Relaxed structures from a DFT study of Ni on Si's site in GeSi (F-43m)

They can include metastable forms and reference structures, such as a clean host or a free molecule. Learned potentials proposed many of the starting structures, and made any amorphous part.

A periodic cell (Ge64NiSi63, charge -2), relaxed in r2SCAN:
128
Lattice="-11.0936 0 11.0936 0 11.0936 11.0936 -11.0936 11.0936 0" pbc="T T T"
Ge -5.531 2.77 2.773
Ge -8.318 5.546 2.771
Ge -11.087 8.33 2.779
Ge -13.815 11.112 2.771
Si -9.679 9.72 4.146
Si -12.445 12.537 4.146
Si -4.152 4.165 4.168
Si -6.934 6.938 4.164
Ge -11.092 5.547 5.549
Ge -5.552 5.544 5.548
Ge -13.86 8.322 5.544
Ge -8.33 8.321 5.548
Ge -16.623 11.092 5.542
Ge -11.092 11.101 5.521
Ge -8.318 2.768 5.552
Ge -0.003 5.562 5.565
Ge -2.78 8.328 5.551
Ge -13.866 13.858 5.552
Si -6.936 4.162 6.943
Si -9.701 6.933 6.936
Si -4.166 6.934 6.939
Si -12.47 9.717 6.926
Si -6.935 9.706 6.93
Si -15.26 12.492 6.942
Si -9.707 12.482 6.919
Si -12.49 15.259 6.939
Ge -11.087 2.775 8.337
Ge -13.858 5.542 8.322
Ge -8.332 5.545 8.325
Ge -11.095 8.319 8.318
Ge -5.544 8.329 8.329
Ge -19.399 11.079 8.321
Ge -13.872 11.092 8.316
Ge -8.322 11.098 8.316
Ge -16.659 13.855 8.334
Ge -11.095 13.864 8.315
Ge -13.875 16.638 8.333
Ge -11.087 19.403 8.319
Si -9.681 4.142 9.726
Si -12.47 6.928 9.716
Si -6.932 6.927 9.706
Si -15.26 9.711 9.711
Si -9.704 9.706 9.707
Si -4.141 9.71 9.715
Si -18.071 12.504 9.73
Si -12.487 12.483 9.705
Si -6.926 12.479 9.704
Si -15.271 15.252 9.711
Si -9.706 15.25 9.702
Si -12.481 18.028 9.713
Ge -13.811 2.769 11.111
Ge -16.622 5.54 11.094
Ge -11.093 5.523 11.101
Ge -19.398 8.317 11.081
Ge -13.871 8.318 11.091
Ge -8.32 8.315 11.096
Ge -16.672 11.089 11.086
Ge -11.099 11.093 11.092
Ge -5.533 11.1 11.098
Ge -13.882 13.861 11.097
Ge -8.316 13.866 11.094
Ge -16.664 16.622 11.111
Ge -11.089 16.638 11.096
Ge -13.84 19.432 11.114
Ge -21.992 11.141 11.153
Ge -19.551 13.746 11.157
Si -18.096 15.2 12.448
Si -12.452 4.154 12.539
Si -15.256 6.941 12.493
Si -9.707 6.923 12.482
Si -18.058 9.722 12.504
Si -12.486 9.706 12.483
Si -6.927 9.707 12.478
Ni -20.866 12.513 12.533
Si -15.281 12.474 12.478
Si -9.707 12.479 12.48
Si -4.131 12.482 12.481
Si -12.486 15.25 12.476
Si -6.923 15.251 12.482
Si -15.253 18.026 12.471
Si -9.701 18.033 12.477
Si -12.408 20.848 12.457
Ge -19.543 11.138 13.747
Ge -22.105 13.851 13.843
Ge -13.869 5.553 13.863
Ge -16.654 8.327 13.856
Ge -11.094 8.317 13.867
Ge -13.881 11.095 13.865
Ge -8.316 11.094 13.869
Ge -16.686 13.855 13.861
Ge -11.096 13.867 13.869
Ge -19.423 16.616 13.87
Ge -13.874 16.637 13.868
Ge -16.629 19.414 13.868
Si -18.099 12.441 15.199
Si -15.272 15.236 15.239
Si -18.028 18.018 15.24
Si -12.475 18.027 15.247
Si -15.227 20.813 15.236
Si -12.488 6.937 15.262
Si -15.269 9.707 15.256
Si -9.707 9.705 15.255
Si -12.486 12.476 15.255
Si -6.924 12.481 15.255
Si -20.847 15.271 15.268
Si -9.702 15.251 15.256
Ge -16.665 11.106 16.624
Ge -11.092 11.096 16.646
Ge -19.425 13.868 16.611
Ge -13.877 13.864 16.642
Ge -16.64 16.633 16.636
Ge -19.41 19.405 16.637
Si -12.478 9.706 18.037
Si -15.252 12.463 18.029
Si -9.702 12.476 18.04
Si -18.03 15.237 18.016
Si -12.474 15.243 18.029
Si -20.805 18.029 18.03
Si -15.248 18.022 18.023
Si -18.019 20.799 18.013
Ge -13.838 11.108 19.439
Ge -16.626 13.867 19.412
Ge -19.408 16.635 19.405
Ge -16.637 19.41 19.409
Si -15.224 15.234 20.815
Si -18.017 18.013 20.799
Si -20.802 20.784 20.787
Si -12.403 12.448 20.855

A periodic cell (Ge64NiSi63), relaxed in r2SCAN:
128
Lattice="-11.0936 0 11.0936 0 11.0936 11.0936 -11.0936 11.0936 0" pbc="T T T"
Ge -5.548 5.547 0.001
Ge -2.761 5.532 2.771
Ge -11.095 8.327 2.774
Ge -5.55 8.323 2.773
Ge -13.865 11.09 2.774
Si -9.703 9.722 4.147
Si -12.457 12.476 4.137
Si -4.157 4.154 4.156
Si -6.934 6.935 4.159
Ge -5.549 -0.001 5.548
Ge -5.543 5.545 5.544
Ge -13.868 8.321 5.548
Ge -8.318 8.323 5.545
Ge -11.094 11.089 5.544
Ge -5.549 11.091 5.546
Ge -13.855 13.865 5.536
Ge -11.091 16.628 5.538
Si -6.934 4.158 6.933
Si -9.713 6.934 6.931
Si -4.158 6.932 6.931
Si -12.482 9.706 6.937
Si -6.934 9.707 6.932
Si -15.251 12.476 6.931
Si -9.707 12.479 6.929
Si -12.478 15.25 6.931
Ge -11.093 2.775 8.326
Ge -5.548 2.776 8.322
Ge -13.867 5.547 8.322
Ge -8.319 5.546 8.319
Ge -2.772 5.546 8.319
Ge -16.644 8.323 8.324
Ge -11.092 8.32 8.322
Ge -5.546 8.317 8.318
Ge 0.001 8.322 8.323
Ge -19.416 11.098 8.332
Ge -13.868 11.094 8.324
Ge -8.32 11.094 8.318
Ge -2.775 11.09 8.321
Ge -11.092 13.864 8.32
Ge -5.547 13.865 8.32
Ge -8.321 16.64 8.323
Si -9.698 4.144 9.721
Si -12.478 6.931 9.709
Si -6.935 6.93 9.706
Si -15.258 9.709 9.713
Si -9.705 9.708 9.707
Si -4.159 9.706 9.707
Si -18.047 12.491 9.728
Si -12.481 12.482 9.708
Si -6.932 12.476 9.707
Si -15.254 15.252 9.708
Si -9.709 15.253 9.709
Si -12.48 18.029 9.708
Ge -13.862 2.771 11.091
Ge -11.089 5.539 11.093
Ge -5.548 5.546 11.091
Ge -19.418 8.331 11.097
Ge -13.865 8.32 11.094
Ge -8.32 8.319 11.092
Ge -2.771 8.323 11.093
Ge -16.651 11.097 11.097
Ge -11.093 11.094 11.094
Ge -5.545 11.091 11.096
Ge -22.151 11.157 11.145
Ge -13.868 13.866 11.095
Ge -8.319 13.865 11.093
Ge -11.095 16.641 11.096
Ge -19.47 13.822 11.151
Si -12.452 4.13 12.481
Si -15.25 6.931 12.478
Si -9.705 6.931 12.479
Si -18.051 9.733 12.492
Si -12.481 9.708 12.482
Si -6.935 9.706 12.48
Ni -20.782 12.458 12.456
Si -15.259 12.481 12.481
Si -9.707 12.481 12.481
Si -4.156 12.478 12.479
Si -18.041 15.237 12.476
Si -12.482 15.253 12.482
Si -6.934 15.253 12.482
Si -15.253 18.026 12.487
Si -9.709 18.032 12.481
Si -12.466 20.818 12.476
Ge -19.473 11.158 13.83
Ge -22.112 13.784 13.795
Ge -11.093 8.319 13.865
Ge -5.548 8.32 13.867
Ge -13.869 11.096 13.867
Ge -8.319 11.095 13.867
Ge -16.646 13.867 13.868
Ge -11.094 13.867 13.868
Ge -5.547 13.862 13.864
Ge -19.413 16.633 13.864
Ge -13.866 16.641 13.87
Ge -8.323 16.641 13.866
Si -18.039 12.477 15.242
Si -20.801 15.226 15.229
Si -12.477 6.926 15.25
Si -15.256 9.708 15.253
Si -9.707 9.707 15.252
Si -12.481 12.479 15.256
Si -6.934 12.482 15.256
Si -15.256 15.254 15.255
Si -9.708 15.254 15.255
Si -18.029 18.026 15.252
Si -12.481 18.03 15.255
Si -15.256 20.799 15.256
Ge -13.865 8.318 16.638
Ge -8.319 8.321 16.64
Ge -11.092 11.094 16.642
Ge -19.411 13.866 16.637
Ge -13.868 13.868 16.642
Ge -8.324 13.865 16.642
Ge -16.641 16.642 16.64
Ge -11.096 16.64 16.641
Si -12.479 9.707 18.03
Si -15.253 12.483 18.026
Si -9.709 12.48 18.034
Si -18.026 15.255 18.027
Si -12.481 15.254 18.03
Si -20.796 18.025 18.025
Si -15.256 18.029 18.03
Si -18.032 20.803 18.032
Si -12.471 12.477 20.809
Si -15.254 15.253 20.802
Si -18.031 18.032 20.805
Si -20.812 20.824 20.823

A periodic cell (Ge64NiSi63, charge -1, atomic moments summing to 0.7 μB), relaxed in r2SCAN:
128
Lattice="-11.0936 0 11.0936 0 11.0936 11.0936 -11.0936 11.0936 0" pbc="T T T"
Ge -5.544 2.773 2.771
Ge -8.321 5.555 2.773
Ge -11.084 8.351 2.765
Ge -13.848 11.099 2.769
Si -9.681 9.746 4.131
Si -12.458 12.505 4.139
Si -4.157 4.16 4.161
Si -6.933 6.94 4.164
Ge -5.544 -0.001 5.544
Ge -5.547 5.545 5.549
Ge -11.095 5.555 5.545
Ge -13.862 8.326 5.544
Ge -8.325 8.329 5.543
Ge -2.77 8.316 5.545
Ge -11.089 11.099 5.53
Ge -13.862 13.861 5.544
Ge -5.539 11.094 5.557
Si -6.936 4.158 6.94
Si -9.704 6.93 6.936
Si -4.162 6.935 6.937
Si -12.469 9.712 6.928
Si -6.932 9.704 6.932
Si -15.253 12.48 6.936
Si -9.703 12.481 6.926
Si -12.48 15.254 6.932
Ge -11.1 2.773 8.327
Ge -13.864 5.546 8.321
Ge -8.327 5.531 8.336
Ge -16.638 8.323 8.319
Ge -11.091 8.317 8.321
Ge -5.552 8.316 8.325
Ge -19.414 11.09 8.327
Ge -13.863 11.091 8.319
Ge -8.319 11.095 8.317
Ge -2.783 11.093 8.315
Ge -16.645 13.86 8.327
Ge -11.09 13.866 8.319
Ge -13.867 16.639 8.323
Si -9.699 4.121 9.738
Si -12.473 6.925 9.713
Si -6.938 6.924 9.712
Si -15.252 9.709 9.711
Si -9.703 9.706 9.706
Si -4.16 9.704 9.707
Si -18.046 12.487 9.728
Si -12.479 12.482 9.708
Si -6.93 12.48 9.706
Si -15.259 15.252 9.711
Si -9.706 15.257 9.707
Si -12.482 18.034 9.709
Ge -11.056 0.088 11.107
Ge -13.854 2.774 11.091
Ge -11.095 5.524 11.1
Ge -16.639 5.552 11.091
Ge -19.416 8.348 11.098
Ge -13.864 8.316 11.094
Ge -8.324 8.315 11.097
Ge -2.771 8.328 11.101
Ge -16.647 11.089 11.096
Ge -11.093 11.092 11.094
Ge -5.543 11.095 11.094
Ge -13.868 13.866 11.098
Ge -8.317 13.868 11.093
Ge -16.655 16.626 11.102
Ge -11.092 16.647 11.095
Ge -19.487 13.765 11.168
Si -12.458 4.127 12.505
Si -15.25 6.931 12.485
Si -9.707 6.92 12.482
Si -18.042 9.733 12.508
Si -12.481 9.706 12.484
Si -6.932 9.706 12.477
Ni -20.798 12.414 12.477
Si -15.26 12.48 12.483
Si -9.707 12.482 12.48
Si -4.151 12.482 12.477
Si -18.055 15.214 12.474
Si -12.479 15.257 12.48
Si -6.932 15.258 12.481
Si -15.255 18.023 12.48
Si -9.705 18.041 12.479
Si -12.45 20.838 12.455
Ge -19.427 11.186 13.83
Ge -22.102 13.776 13.782
Ge -13.857 5.536 13.859
Ge -16.641 8.322 13.863
Ge -11.092 8.315 13.866
Ge -5.546 8.318 13.866
Ge -13.87 11.094 13.871
Ge -8.32 11.092 13.866
Ge -16.644 13.866 13.875
Ge -11.094 13.869 13.87
Ge -19.418 16.617 13.869
Ge -13.863 16.648 13.87
Si -20.824 15.221 15.232
Si -18.031 18.019 15.248
Si -12.469 18.045 15.245
Si -15.246 20.806 15.245
Si -12.479 6.925 15.253
Si -15.257 9.704 15.258
Si -9.709 9.706 15.255
Si -18.017 12.468 15.264
Si -12.482 12.48 15.257
Si -6.934 12.482 15.252
Si -15.251 15.256 15.252
Si -9.705 15.258 15.255
Ge -11.095 11.094 16.645
Ge -19.411 13.867 16.63
Ge -13.869 13.87 16.643
Ge -8.323 13.866 16.642
Ge -22.179 16.63 16.633
Ge -16.64 16.64 16.64
Ge -19.412 19.41 16.638
Si -12.483 9.705 18.032
Si -15.252 12.48 18.027
Si -9.708 12.48 18.035
Si -18.029 15.252 18.026
Si -12.476 15.255 18.026
Si -20.802 18.023 18.025
Si -15.25 18.029 18.025
Si -18.029 20.803 18.027
Ge -16.637 13.868 19.412
Ge -19.409 16.645 19.415
Ge -22.18 19.415 19.414
Si -12.489 12.466 20.791
Si -15.251 15.252 20.804
Si -18.032 18.041 20.808
Si -20.826 20.825 20.815

A periodic cell (Ge27NiSi26), relaxed in HSE06:
54
Lattice="-8.3202 0 8.3202 0 8.3202 8.3202 -8.3202 8.3202 0" pbc="T T T"
Ge -5.551 2.794 2.769
Ge -8.29 5.631 2.774
Si -4.153 4.167 4.165
Si -6.866 6.994 4.16
Si -9.683 9.648 4.161
Ge -2.77 8.285 5.55
Ge -5.542 5.538 5.565
Ge -11.085 5.565 5.555
Ge -8.289 8.307 5.575
Ge -11.085 11.105 5.555
Si -4.161 6.927 6.949
Si -9.694 12.486 6.947
Si -6.926 4.114 6.958
Si -9.688 6.928 6.955
Si -12.481 9.648 6.955
Si -6.92 9.725 6.954
Ge -8.372 0.229 8.25
Ge -8.311 5.518 8.328
Ge -13.871 5.631 8.345
Ge -5.545 8.314 8.335
Ge -8.296 11.114 8.343
Ge -11.088 13.868 8.332
Ge -11.068 8.309 8.352
Ge -13.949 10.978 8.397
Si -9.675 4.11 9.712
Si -6.926 6.917 9.714
Ni -15.246 9.506 9.712
Si -9.685 9.726 9.72
Si -4.165 9.725 9.708
Si -12.499 12.426 9.723
Si -6.924 12.538 9.716
Si -9.671 15.326 9.677
Si -12.491 6.999 9.769
Ge -16.553 10.977 11.02
Ge -11.079 5.541 11.095
Ge -8.306 8.314 11.095
Ge -2.782 8.316 11.084
Ge -11.057 11.109 11.12
Ge -13.859 13.842 11.102
Ge -13.808 8.52 11.17
Si -9.692 6.926 12.478
Si -6.932 9.725 12.474
Si -15.24 12.429 12.466
Si -9.68 12.543 12.465
Si -12.481 15.249 12.476
Si -12.398 9.743 12.563
Ge -8.33 11.116 13.843
Ge -5.554 8.314 13.854
Ge -13.84 11.11 13.904
Ge -16.629 13.864 13.868
Si -9.788 9.755 15.171
Si -12.494 12.543 15.281
Si -15.287 15.321 15.278
Ge -11.116 11.115 16.631

A periodic cell (Ge27NiSi26, charge -1, net moment 1 μB), relaxed in HSE06 with forces of up to 0.14 eV/Å left:
54
Lattice="-8.3202 0 8.3202 0 8.3202 8.3202 -8.3202 8.3202 0" pbc="T T T"
Ge -2.767 5.533 2.768
Ge -8.312 5.594 2.768
Si -9.644 9.687 4.102
Si -4.154 4.154 4.161
Si -6.876 6.95 4.156
Ge -11.091 5.55 5.546
Ge -8.297 8.309 5.539
Ge -2.773 8.317 5.544
Ge -11.09 11.074 5.546
Ge -8.315 13.854 5.54
Ge -5.546 5.532 5.551
Si -6.932 4.148 6.942
Si -9.708 6.949 6.931
Si -4.153 6.926 6.928
Si -6.925 9.717 6.932
Si -9.709 12.475 6.931
Si -12.538 9.687 6.989
Ge -8.315 0.121 8.305
Ge -8.328 5.547 8.309
Ge -13.869 5.594 8.325
Ge -11.102 8.311 8.341
Ge -5.541 8.314 8.317
Ge -8.311 11.097 8.327
Ge -11.095 13.856 8.325
Ge -13.999 11.068 8.432
Si -9.685 4.144 9.707
Si -6.931 6.929 9.705
Ni -15.24 9.566 9.713
Si -9.708 9.717 9.712
Si -4.154 9.717 9.699
Si -12.502 12.461 9.708
Si -6.932 12.513 9.705
Si -9.687 15.282 9.653
Si -12.488 6.956 9.762
Ge -16.51 11.067 10.969
Ge -8.32 8.314 11.094
Ge -13.858 8.413 11.116
Ge -11.096 11.096 11.108
Ge -5.551 11.097 11.084
Ge -13.853 13.871 11.104
Ge -11.079 16.632 11.072
Si -9.71 6.926 12.482
Si -12.453 9.69 12.507
Si -6.937 9.717 12.48
Si -15.249 12.466 12.463
Si -9.693 12.503 12.465
Si -12.473 15.271 12.482
Ge -5.565 8.309 13.874
Ge -13.849 11.097 13.866
Ge -8.335 11.097 13.866
Si -9.733 9.691 15.223
Si -12.489 12.503 15.266
Si -15.305 15.274 15.261
Ge -11.087 11.097 16.624

A periodic cell (Ge27NiSi26, charge -2), relaxed in HSE06:
54
Lattice="-8.3202 0 8.3202 0 8.3202 8.3202 -8.3202 8.3202 0" pbc="T T T"
Ge -8.322 5.562 2.776
Ge -11.049 8.313 2.753
Si -6.876 6.936 4.141
Si -9.607 9.728 4.07
Si -4.151 4.156 4.163
Ge -5.548 5.54 5.542
Ge -8.301 8.309 5.517
Ge -11.094 11.052 5.543
Ge -8.321 13.854 5.545
Ge -8.333 2.764 5.58
Ge -13.882 8.308 5.578
Si -6.924 4.173 6.942
Si -4.146 6.936 6.917
Si -9.717 6.965 6.925
Si -6.925 9.716 6.914
Si -9.716 12.47 6.926
Si -12.574 9.727 7.023
Ge -11.044 2.762 8.308
Ge -13.858 5.563 8.317
Ge -8.332 5.563 8.304
Ge -11.129 8.312 8.338
Ge -5.537 8.322 8.314
Ge -8.317 11.084 8.322
Ge -11.094 13.855 8.322
Ge -16.556 8.38 8.374
Ge -5.729 2.796 8.482
Si -9.681 15.256 9.645
Si -9.675 4.163 9.72
Si -6.93 6.941 9.708
Ni -15.26 9.652 9.699
Si -9.727 9.716 9.712
Si -4.134 9.715 9.7
Si -12.503 12.485 9.7
Si -6.93 12.494 9.705
Si -12.506 6.945 9.767
Ge -16.446 11.118 10.938
Ge -13.953 8.394 11.028
Ge -11.094 5.538 11.083
Ge -8.326 8.323 11.099
Ge -11.131 11.085 11.11
Ge -5.544 11.085 11.089
Ge -13.843 13.89 11.114
Si -9.721 6.934 12.489
Si -12.509 9.638 12.455
Si -6.936 9.716 12.497
Si -15.25 12.498 12.473
Si -9.701 12.47 12.475
Si -12.458 15.289 12.493
Ge -13.845 11.087 13.837
Ge -11.093 8.35 13.863
Ge -11.089 13.857 13.869
Si -9.674 9.635 15.276
Si -12.475 12.468 15.265
Si -15.306 15.246 15.263

A periodic cell (Ge27NiSi26, charge -4), relaxed in HSE06 with forces of up to 0.11 eV/Å left:
54
Lattice="-8.3202 0 8.3202 0 8.3202 8.3202 -8.3202 8.3202 0" pbc="T T T"
Ge -5.542 2.786 2.778
Ge -8.334 5.58 2.791
Ge -11.074 8.302 2.787
Si -6.87 6.992 4.119
Si -9.692 9.764 4.147
Si -4.154 4.212 4.159
Ge -2.755 2.785 5.529
Ge -5.591 5.564 5.534
Ge -8.331 8.302 5.528
Ge -8.309 2.762 5.604
Ge -13.855 8.31 5.574
Si -4.138 6.937 6.904
Si -6.936 9.711 6.918
Si -12.46 9.775 6.916
Si -9.703 12.527 6.925
Si -6.84 4.117 6.976
Si -9.687 6.908 6.959
Ge -11.042 2.764 8.331
Ge -8.302 5.473 8.337
Ge -13.86 5.587 8.315
Ge -11.117 8.308 8.312
Ge -5.54 8.312 8.314
Ge -8.321 11.105 8.316
Ge -13.916 10.958 8.38
Ge -11.081 13.884 8.354
Ge -16.5 8.451 8.468
Si -12.511 12.448 9.62
Si -9.672 15.304 9.647
Si -6.933 6.921 9.709
Si -9.721 9.713 9.704
Si -4.145 9.71 9.712
Ni -15.232 9.769 9.675
Si -6.936 12.516 9.711
Si -9.659 4.112 9.799
Si -12.52 6.993 9.777
Ge -14.02 8.465 10.946
Ge -11.097 5.563 11.043
Ge -16.54 10.934 10.998
Ge -8.328 8.312 11.103
Ge -11.14 11.088 11.089
Ge -13.877 13.799 11.082
Si -12.539 9.636 12.422
Si -15.34 12.436 12.436
Si -9.734 6.937 12.504
Si -6.929 9.712 12.496
Si -9.698 12.45 12.482
Si -12.499 15.23 12.469
Ge -13.872 11.088 13.82
Ge -11.097 8.388 13.865
Ge -11.095 13.842 13.876
Ge -16.594 13.881 13.869
Si -9.65 9.63 15.314
Si -12.491 12.453 15.272
Si -15.321 15.31 15.29

A periodic cell (Ge27NiSi26, charge -3, net moment 1 μB), relaxed in HSE06:
54
Lattice="-8.3202 0 8.3202 0 8.3202 8.3202 -8.3202 8.3202 0" pbc="T T T"
Ge -5.539 2.786 2.781
Ge -8.323 5.576 2.781
Ge -11.061 8.32 2.776
Si -6.877 6.968 4.138
Si -9.672 9.771 4.13
Si -4.151 4.199 4.169
Ge -5.578 5.556 5.549
Ge -8.319 8.319 5.52
Ge -11.095 11.083 5.548
Ge -8.309 2.777 5.588
Ge -11.088 5.54 5.553
Ge -13.861 8.317 5.575
Si -9.695 6.946 6.943
Si -4.14 6.942 6.911
Si -6.936 9.719 6.923
Si -9.715 12.514 6.925
Si -6.872 4.147 6.976
Si -12.512 9.767 6.969
Ge -11.051 2.776 8.33
Ge -8.315 5.527 8.325
Ge -13.858 5.577 8.316
Ge -11.118 8.317 8.319
Ge -5.535 8.323 8.312
Ge -8.324 11.108 8.318
Ge -11.097 13.872 8.348
Ge -16.578 8.377 8.375
Ge -13.97 11.016 8.434
Si -6.931 6.946 9.709
Ni -15.269 9.649 9.708
Si -9.718 9.718 9.705
Si -4.144 9.719 9.711
Si -12.515 12.471 9.658
Si -6.93 12.508 9.708
Si -9.688 15.281 9.653
Si -9.669 4.15 9.767
Si -12.501 6.968 9.763
Ge -13.932 8.397 11.027
Ge -16.53 11.029 10.997
Ge -11.092 5.557 11.065
Ge -8.328 8.323 11.106
Ge -11.124 11.1 11.091
Ge -13.864 13.854 11.097
Si -12.511 9.668 12.449
Si -9.729 6.944 12.502
Si -6.928 9.718 12.496
Si -15.302 12.475 12.45
Si -9.694 12.471 12.479
Si -12.478 15.267 12.478
Ge -13.869 11.099 13.836
Ge -11.095 8.381 13.866
Ge -16.613 13.874 13.865
Si -9.672 9.663 15.286
Si -12.482 12.469 15.266
Si -15.304 15.28 15.269

A periodic cell (Ge27NiSi26, charge -2, net moment 2 μB), relaxed in HSE06 with forces of up to 0.16 eV/Å left:
54
Lattice="-8.3202 0 8.3202 0 8.3202 8.3202 -8.3202 8.3202 0" pbc="T T T"
Ge -5.549 2.784 2.768
Ge -8.316 5.6 2.773
Ge -11.081 8.312 2.772
Si -9.684 9.73 4.136
Si -4.154 4.176 4.162
Si -6.876 6.97 4.154
Ge -11.089 5.545 5.547
Ge -5.562 5.542 5.55
Ge -8.317 8.312 5.534
Ge -11.09 11.086 5.546
Ge -8.321 2.783 5.559
Ge -13.864 8.312 5.556
Si -9.694 6.934 6.943
Si -4.155 6.932 6.927
Si -6.931 9.717 6.926
Si -9.707 12.497 6.929
Si -6.887 4.131 6.959
Si -12.5 9.73 6.953
Ge -8.312 0.113 8.321
Ge -11.079 2.782 8.315
Ge -8.319 5.508 8.318
Ge -13.866 5.599 8.32
Ge -11.103 8.313 8.321
Ge -5.547 8.316 8.321
Ge -8.313 11.104 8.323
Ge -11.094 13.865 8.336
Ge -13.959 10.993 8.404
Si -9.677 4.13 9.748
Si -6.931 6.916 9.705
Ni -15.24 9.582 9.714
Si -9.71 9.717 9.707
Si -4.152 9.717 9.705
Si -12.508 12.45 9.665
Si -6.931 12.521 9.706
Si -9.692 15.296 9.655
Si -12.485 6.97 9.76
Ge -16.551 10.992 10.997
Ge -11.087 5.542 11.075
Ge -8.315 8.315 11.09
Ge -13.859 8.41 11.102
Ge -11.103 11.103 11.095
Ge -13.864 13.83 11.095
Si -15.295 12.449 12.45
Si -9.709 6.933 12.483
Si -12.458 9.694 12.499
Si -6.932 9.717 12.486
Si -9.691 12.496 12.466
Si -12.487 15.252 12.47
Ge -11.093 8.327 13.866
Ge -13.862 11.103 13.854
Ge -16.621 13.864 13.862
Si -9.724 9.694 15.233
Si -12.491 12.496 15.265
Si -15.304 15.296 15.263

A periodic cell (Ge27NiSi26, charge -1, net moment 3 μB), relaxed in HSE06 with forces of up to 0.13 eV/Å left:
54
Lattice="-8.3202 0 8.3202 0 8.3202 8.3202 -8.3202 8.3202 0" pbc="T T T"
Ge -8.32 5.554 2.784
Ge -8.33 11.078 2.786
Si -6.901 6.963 4.127
Si -4.163 4.178 4.154
Si -9.715 9.69 4.172
Ge -2.771 2.79 5.545
Ge -5.556 5.562 5.535
Ge -8.311 8.297 5.542
Ge -8.322 2.757 5.566
Si -6.912 4.154 6.931
Si -9.699 6.921 6.937
Si -4.155 6.939 6.925
Si -12.464 9.691 6.922
Si -6.932 9.709 6.925
Si -9.7 12.496 6.937
Ge -8.313 5.524 8.322
Ge -13.855 5.553 8.315
Ge -2.763 5.562 8.326
Ge -11.093 8.298 8.326
Ge -5.544 8.318 8.319
Ge -13.85 11.078 8.308
Ge -8.314 11.092 8.321
Ge -16.562 8.39 8.396
Si -9.707 4.155 9.721
Si -6.93 6.929 9.706
Si -12.509 6.962 9.732
Si -9.71 9.71 9.705
Si -4.152 9.71 9.707
Ni -15.262 9.828 9.695
Si -12.473 12.473 9.698
Si -6.932 12.498 9.706
Si -9.677 15.274 9.69
Ge -13.955 8.407 11
Ge -11.102 5.562 11.083
Ge -8.317 8.317 11.093
Ge -11.106 11.075 11.104
Ge -5.547 11.093 11.09
Ge -13.866 13.848 11.092
Ge -11.09 16.621 11.09
Si -9.711 6.94 12.484
Si -12.506 9.657 12.451
Si -6.929 9.71 12.486
Si -15.263 12.473 12.483
Si -9.698 12.464 12.479
Si -12.478 15.24 12.48
Ge -13.854 11.076 13.849
Ge -11.094 8.334 13.864
Ge -11.088 13.846 13.868
Ge -16.63 13.881 13.874
Ge -13.867 16.621 13.869
Si -9.682 9.66 15.275
Si -12.479 12.465 15.257
Si -15.27 15.275 15.28
Ge -11.072 11.077 16.633

A periodic cell (Ge27NiSi26, charge -1, net moment 1 μB), relaxed in DD-RSH-CAM:
54
Lattice="-8.3202 0 8.3202 0 8.3202 8.3202 -8.3202 8.3202 0" pbc="T T T"
Ge -2.77 5.535 2.765
Ge -8.315 5.578 2.768
Ge -5.494 8.32 2.827
Si -9.662 9.71 4.117
Si -4.156 4.153 4.161
Si -6.885 6.937 4.163
Ge -5.552 5.536 5.548
Ge -11.091 5.553 5.546
Ge -8.302 8.317 5.534
Ge -11.092 11.07 5.545
Ge -8.312 13.857 5.544
Ge -8.327 2.775 5.557
Si -6.922 4.161 6.94
Si -4.155 6.932 6.927
Si -9.705 6.953 6.932
Si -6.926 9.717 6.927
Si -9.708 12.473 6.928
Si -12.52 9.709 6.974
Ge -11.08 2.776 8.309
Ge -8.323 5.549 8.313
Ge -13.87 5.578 8.322
Ge -11.103 8.318 8.335
Ge -5.542 8.32 8.317
Ge -8.314 11.092 8.323
Ge -11.092 13.858 8.325
Ge -5.599 2.801 8.371
Si -9.695 4.161 9.714
Si -6.932 6.937 9.705
Ni -15.24 9.569 9.716
Si -9.71 9.718 9.711
Si -4.152 9.718 9.7
Si -12.488 12.483 9.699
Si -6.932 12.501 9.705
Si -9.705 15.262 9.658
Si -12.475 6.938 9.751
Ge -8.263 2.801 11.038
Ge -8.32 8.32 11.095
Ge -2.757 8.319 11.076
Ge -11.101 11.097 11.102
Ge -5.55 11.093 11.087
Ge -13.858 13.874 11.1
Si -9.71 6.932 12.482
Si -12.462 9.69 12.496
Si -6.937 9.718 12.484
Si -15.26 12.483 12.47
Si -9.697 12.496 12.473
Si -12.476 15.276 12.481
Ge -11.092 8.331 13.866
Ge -5.561 8.318 13.879
Ge -13.856 11.097 13.856
Si -9.719 9.687 15.238
Si -12.484 12.496 15.26
Si -15.3 15.261 15.25
Ge -8.353 8.341 16.599

A periodic cell (Ge27NiSi26, charge -2), relaxed in DD-RSH-CAM with forces of up to 0.15 eV/Å left:
54
Lattice="-8.3202 0 8.3202 0 8.3202 8.3202 -8.3202 8.3202 0" pbc="T T T"
Ge -8.325 5.558 2.768
Ge -11.049 8.322 2.761
Si -6.893 6.938 4.146
Si -9.634 9.746 4.103
Si -4.144 4.165 4.156
Ge -11.088 5.54 5.549
Ge -5.552 5.548 5.529
Ge -8.308 8.315 5.524
Ge -11.094 11.061 5.543
Ge -8.327 2.773 5.565
Ge -13.873 8.314 5.569
Ge -8.318 13.865 5.56
Si -6.918 4.187 6.922
Si -4.151 6.935 6.921
Si -9.715 6.964 6.93
Si -6.927 9.718 6.921
Si -9.723 12.48 6.934
Si -12.546 9.745 6.989
Ge -11.034 2.764 8.325
Ge -13.855 5.558 8.325
Ge -8.322 5.56 8.304
Ge -16.598 8.334 8.32
Ge -11.129 8.32 8.33
Ge -5.537 8.325 8.315
Ge -8.322 11.087 8.32
Ge -11.116 13.845 8.34
Ge -5.715 2.766 8.393
Si -9.696 15.257 9.647
Si -9.641 4.148 9.739
Si -6.93 6.946 9.707
Ni -15.266 9.643 9.699
Si -9.727 9.716 9.71
Si -4.134 9.716 9.701
Si -12.541 12.467 9.683
Si -6.931 12.487 9.705
Si -12.491 6.945 9.765
Ge -16.459 11.096 11.027
Ge -11.074 5.53 11.068
Ge -13.91 8.35 11.077
Ge -8.325 8.325 11.098
Ge -11.14 11.087 11.093
Ge -5.539 11.087 11.091
Ge -13.855 13.886 11.114
Si -9.716 6.936 12.487
Si -12.506 9.657 12.47
Si -6.933 9.717 12.492
Si -15.258 12.513 12.496
Si -9.711 12.471 12.465
Si -12.458 15.287 12.486
Ge -11.094 8.347 13.864
Ge -13.849 11.097 13.853
Si -9.678 9.654 15.26
Si -12.462 12.471 15.274
Si -15.287 15.249 15.259
